crystal  symmetry  case  lab value  method  remark  result
3C-silicon carbide  -  (110) facet, 12.3 Å film, hydrogen-capped  -  HSE06@PBE  -  ionization potential (IP) 5.7 eV
1T-platinum diselenide  P-3m1  antimony substitutional on selenium, under -2% of biaxial strain in the (0001) plane, 1 in 18  -  PBE+D3(BJ)  -  lattice constant a 3.696 Å; c-axis lattice parameter 5.011 Å; doped-site bond distance d_avg, averaged over the 3 nearest neighbours 2.637 Å; change in average atomic volume 0.777 %
WC-type niobium nitride  -  (11-20) facet, 7.3 Å film  NbN (phase not stated): work function 3.92 eV  DFT-PBEsol  -  electron work function 4.1 eV
hexagonal KSnAs  P63mc  neutral oxygen interstitial, 24-atom cell, from the pure elements  -  DFT-r2SCAN  -  E_form -2.7 eV
rhombohedral MnZrO3  R3c  -  -  DFT-PBE  not the ground state  calculated bandgap energy 1.5 eV
orthorhombic KAuS  Cmcm  -  volume 26.89 Å³/atom (diffraction)  WC  -  V/N 26 Å^3/atom
orthorhombic Pt2GeSi  Pmn21  -  -  RPBE  doubtful: it includes the strain energy of another functional's geometry  ΔH_f -0.5 eV atom⁻¹
hexagonal Al2CO (aluminum monoxycarbide)  P-6m2  (11-20) facet, 3.4 Å film  -  CHGNet 0.3.0 (machine-learned potential)  -  surface energy σ 1.0 J/m2
NaNbO3  -  (10-11) film, about 9 Å thick, with Se for the outermost O  -  DFT-PBEsol  -  calculated bandgap energy 2.4 eV
AuSn2  Fm-3m  (111) surface, 7.7 Å film  bulk AuSn2 (Pbca): band gap 0 eV (a metal, no gap)  DFT (LDA)  -  calculated bandgap energy 0.0 eV
trigonal Se (selenium)  P3121  neutral oxygen interstitial, 27-atom cell, from the pure elements  -  DFT-PBE  doubtful: it includes the strain energy of another functional's geometry  E_form 0.3 eV
Pb3Se2Te  C2/c  (010) surface, 13.2 Å film  -  rev-vdW-DF2  -  ionization potential (IP) 4.9 eV